crystal & symmetry & case & lab value & theory & remark & result \\
\hline
Mg$_4$ZrN$_4$ (magnesium zirconium nitride) & P$\bar{4}$3m & (001) plane strained biaxially by +0.5% & - & DFT-PBE & - & ρ 3.342 g/cm3; ⟨d$_{NN}$⟩ 2.124 angstrom; min. N–1NN distance 2.108 angstrom; maximum distance from N to its first-shell neighbors 2.181 angstrom; (001) out-of-plane strain -0.332 % \\
In3Na5O4 & Pmm2 & +1% uniaxial strain along [010] & - & DFT-r2SCAN & - & a-axis lattice constant 3.488 angstrom; b-axis length 7.682 angstrom; lattice constant c 8.007 angstrom; ρ 4.051 g/cm3; ⟨d$_{NN}$⟩ 2.244 angstrom; min. In–1NN distance 2.136 angstrom \\
GaAl$_3$O$_6$ (gallium aluminum oxide) & R3 & sheared by +3.6% between the [11$\bar{2}$0] and [0001] axes & - & DFT-PBEsol & - & strain energy 4.356 meV per atom; tangential stress 4.372 GPa \\
alpha-silicon nitride & - & (0001) plane strained biaxially by -1% & - & DFT-PBEsol & - & hole effective mass (harmonic mean over directions) 1.442 mₑ; strain energy 3.496 meV per atom; direction-averaged in-plane stress σ$_{ip}$ (positive for tension) -4.753 GPa \\
InAlO3 & R-3 & - & - & HSE06@PBE & - & calculated band gap 3.96 eV \\
Ru2GeSi & P21 & -0.8% uniaxial strain along [001] & unstrained RuSi0.5Ge0.5 (alloy, P213): band gap = 0.2 eV (electrical transport) & optB88-vdW & doubtful: the gap is so narrow that the bands may be crossed or inverted & calculated smallest direct gap 0.268 eV \\
intermetallic W$_3$Tc & Pm$\bar{3}$n & - & - & DFT-r2SCAN & - & N(E) within ~0.2 eV of E$_F$ 0.874 states/eV per atom \\
TiSnS$_4$ (titanium tin sulfide) & P$\bar{3}$m1 & - & - & PBE+D3(BJ) & - & ρ 3.982 g/cm3; ⟨d$_{NN}$⟩ 2.498 angstrom; a-axis lattice constant 3.533 angstrom; lattice constant c 11.37 angstrom; average Ti-site bond length (6 nearest neighbors) 2.450 angstrom \\
PbSnTe$_2$ (lead tin telluride) & R$\bar{3}$m & - & - & DFT-PBE & - & average volume per atom 34.0 Å³/atom \\
CdAlGaS$_4$ (cadmium aluminum gallium sulfide) & I$\bar{4}$ & - & - & rev-vdW-DF2 & - & hole effective mass (harmonic mean over directions) 0.498 mₑ \\
MoSeS & P-3m1 & - & - & r2SCAN+D3(BJ) & - & hole effective mass (harmonic mean over directions) 0.790 mₑ \\
MoTeSe & - & 2D slab & - & rev-vdW-DF2 & - & electron affinity χ 3.83 eV \\
Mg$_2$SbBr & R3m & - & - & PBE+D3(BJ) & doubtful & arithmetic mean of the Voigt and Reuss shear moduli 5.68 GPa; isotropic Young's modulus in the Voigt–Reuss–Hill (VRH) scheme 15.78 GPa; C11 51.70 GPa; C12 38.11 GPa; C13 13.43 GPa; C33 20.34 GPa \\
YCd$_4$SbO$_4$ & P4/mmm & in the YCd$_4$AsO$_4$ lattice & - & DFT-r2SCAN & - & C33 161.1 GPa; C44 32.31 GPa; ν$_{VRH}$ 0.356; isotropic aggregate V$_P$ 4.805 km s⁻¹; isotropic aggregate V$_S$ 2.271 km s⁻¹; θ$_D$^el 296.9 K \\
PtNiSi (platinum nickel silicide) & I$\bar{4}$m2 & - & - & MACE-MPA-0 (machine-learned potential) & - & average volume per atom 14.1 Å³/atom \\
Al$_2$CS & R3m & - & - & PBE+D3 & - & effective mass of electrons 0.33 mₑ \\
strontium stannate (SrSnO$_3$) & Imma & (001) plane strained biaxially by +1.5% & unstrained SrSnO3 (Pnma): volume = 13.13 Å³/atom (diffraction) & PBE+D3(BJ) & - & average volume per atom 14.1 Å³/atom \\
AuInSn & Cm & - & - & DFT (LDA) & - & N(E) within ~0.2 eV of E$_F$ 0.325 states/eV per atom \\
intermetallic Mo$_7$Ag & C2/m & (001) plane strained biaxially by +1% & - & DFT-PBEsol & - & a-axis lattice constant 5.483 angstrom; b-axis length 8.938 angstrom; lattice constant c 5.421 angstrom; ρ 10.35 g/cm3; ⟨d$_{NN}$⟩ 2.675 angstrom; min. Mo–1NN distance 2.657 angstrom \\
Hg3P2 & Pn-3m & - & - & optB86b-vdW & doubtful: it includes the strain energy of another functional's geometry & formation enthalpy 0.49 eV atom⁻¹ \\
CoAgCu3 & Imm2 & - & - & EAM (force field) & doubtful: it relaxed to a cell whose proportions differ from the given one's by over 8% & incompressibility 126 GPa \\
Hg4SSeTe2 & P3m1 & - & - & Stillinger-Weber (force field) & - & arithmetic mean of the Voigt and Reuss shear moduli 16.24 GPa; isotropic Young's modulus in the Voigt–Reuss–Hill (VRH) scheme 43.85 GPa; C11 70.03 GPa; C12 38.84 GPa; C13 35.86 GPa; C33 77.35 GPa \\
YTiO2S & P4/mmm & - & - & DFT-PBE & - & N(E) within ~0.2 eV of E$_F$ 0.335 states/eV per atom \\
MoReTe4 & P-6m2 & at 3 GPa & - & PBE+D3(BJ) & - & N(E) within ~0.2 eV of E$_F$ 0.579 states/eV per atom \\
intermetallic NbW & P3m1 & - & - & DFT-PBE & doubtful: it includes the strain energy of another functional's geometry & formation enthalpy 0.38 eV atom⁻¹ \\
LiCuInGaO$_4$ & P3m1 & - & - & HSEsol & - & calculated band gap 1.42 eV \\
Li$_2$NaAs (lithium sodium arsenide) & Fm$\bar{3}$m & - & - & DFT (LDA) & - & lowest zone-center optical phonon frequency (negative if imaginary) 161.3 cm⁻¹; mean high-frequency relative permittivity 7.755; polarization-averaged long-wavelength refractive index 2.785; signed birefringence (n$_ε$ − n$_ω$) 0.000 \\
intermetallic PtPb$_4$ & P4/nbm & - & - & LAK & - & N(E) within ~0.2 eV of E$_F$ 0.466 states/eV per atom \\
BiTeCl & - & sheet, -1.6% uniaxial strain along a shortest lattice vector & - & SCAN & - & calculated smallest direct gap 2.035 eV \\
IrPt$_3$Ge$_2$Si$_2$ & Pm & (001) plane strained biaxially by +3% & - & revPBE & - & N(E) within ~0.2 eV of E$_F$ 0.285 states/eV per atom \\
intermetallic TiAgCoAl & P4mm & - & - & DFT-PBE & - & average volume per atom 14.6 Å³/atom \\
Hg$_2$STe & R$\bar{3}$m & - & - & DFT-PBEsol & - & ρ 9.808 g/cm3; ⟨d$_{NN}$⟩ 2.828 angstrom; a-axis lattice constant 4.033 angstrom; lattice constant c 20.23 angstrom; average Hg-site bond length (6 nearest neighbors) 2.878 angstrom \\